{"compound": "GaAl2As2Sb", "space_group": "P1", "system": "neutral Ga-on-As antisite (site 2 of 4), 48-atom cell", "method": "TASK", "remark": "doubtful: the moment doesn't fit the electron count, so bands are partly filled on this k-mesh", "calculated max. energy gap near EF [eV]": 0.365, "calculated occupied-unoccupied gap [eV]": 0.000}
{"compound": "rhombohedral Mg₄Pd₃", "space_group": "R3̄", "system": "neutral Pd vacancy (VPd), 28-site supercell", "method": "SOGGA", "remark": "doubtful", "density of states N(E) averaged over approximately EF ± 0.4 eV [states/eV per atom]": 0.389}
{"compound": "tetragonal RuIrO₄", "space_group": "I4₁md", "method": "LDA", "isotropic aggregate VP [km s⁻¹]": 6.784, "S-wave velocity of the polycrystalline material [km s⁻¹]": 3.120, "elastic Debye temperature θD [K]": 483.4}
{"compound": "L12 Fe₃Ga", "space_group": "Pm3̄m", "experimental value": "Fe3Ga (Fm-3m): ordered moment = 1.7 μB (for Fe)", "method": "r²SCAN", "density of states N(E) averaged over approximately EF ± 0.4 eV [states/eV per atom]": 0.398, "spin polarisation in the vicinity of the Fermi level [%]": -48.72, "maximum local spin moment [Bohr magnetons]": 2.531}
{"compound": "monoclinic Mg₂Ir₃Zn₆", "space_group": "C2/m", "system": "(0 0 1) surface plane, film 9.5 angstroms in thickness", "method": "GGA-PBEsol", "γ_surf [J/m2]": 1.63}
{"compound": "orthorhombic La₂Ir₂Cu", "space_group": "Immm", "system": "(1 0 0) surface plane, film 8.6 angstroms in thickness", "method": "r²SCAN", "mean nearest-neighbour (NN) spacing [Å]": 2.649, "separation of the film's two opposite outermost atomic planes [Å]": 6.842, "minimum atomic pair distance r_min [Å]": 2.495}
{"compound": "TlSbSe2", "space_group": "P1", "system": "As substituting for Se (site 1 of 8), 1 in 16", "method": "HSE", "remark": "doubtful: it includes the strain energy of another functional's geometry", "substitution energy E_sub [eV]": 1.51}
{"compound": "zinc-blende CdS", "space_group": "F-43m", "system": "Ge substituting for S, 1 in 16", "method": "r2SCAN+rVV10", "total spin moment per cell [Bohr magnetons]": 2, "maximum local spin moment [Bohr magnetons]": 0.512}
{"compound": "tetragonal Nb₄FeP", "space_group": "P4/mcc", "system": "Mo on the Nb site (MoNb), 1/16 substitution", "method": "GGA-PBEsol", "substitution energy E_sub [eV]": 0.31}
{"compound": "tetragonal IrO₂", "space_group": "P4₂/mnm", "experimental value": "formation enthalpy = -57.4 kcal/mol (298 K)", "method": "LDA", "remark": "doubtful: it includes the strain energy of another functional's geometry", "ΔEf [eV per atom]": -1.20}
{"compound": "Ti6Mo2Al3Co", "space_group": "Cmmm", "method": "PBEsol+DMFT", "max. long-lived d moment (PM state) [Bohr magnetons]": 0.508, "largest instantaneous d-shell moment m_inst [Bohr magnetons]": 1.694, "quasiparticle mass renormalization": 1.373}
{"compound": "monoclinic SrAgTaS₄", "space_group": "P2₁/m", "system": "(1 0 0) surface plane, film 11.8 angstroms in thickness", "method": "HSE", "calculated energy gap [eV]": 2.76}
{"compound": "kotulskite (PdTe)", "space_group": "P6₃/mmc", "system": "(101̄0) surface plane, film 3.6 angstroms in thickness", "method": "HSE03", "remark": "doubtful: it includes the strain energy of another functional's geometry", "γ_surf [J/m2]": 0.27}
{"compound": "rhombohedral Li₄SrBi₂", "space_group": "R3̄m", "system": "(112̄0) surface plane, film 9.5 angstroms in thickness", "method": "r²SCAN", "γ_surf [J/m2]": 0.62}
{"compound": "trigonal Nb₃S₄", "space_group": "P3̄m1", "system": "nanosheet, thickness of 2 layers", "method": "r2SCAN+D3(BJ)", "cleavage energy Ecl [J/m2]": 0.51}
{"compound": "Mg2BiPO6", "space_group": "Cmcm", "system": "Ge substituting for Bi, 1 in 4", "method": "MS-PBEl", "total spin moment per cell [Bohr magnetons]": 1, "maximum local spin moment [Bohr magnetons]": 0.363}